Computed values

B2 VRu (Pm-3m) (+1.2% uniaxial strain along [111]) was studied in CHGNet 0.3.0 (machine-learned potential), where its mean atomic volume equals 13.7 Å³/atom. In the lab, unstrained VRu (Pm-3m) shows a volume of 13.37 Å³/atom (diffraction). Cu5Fe (Cmmm) was studied in r2SCAN meta-GGA, where its mean atomic volume equals 11.7 Å³/atom.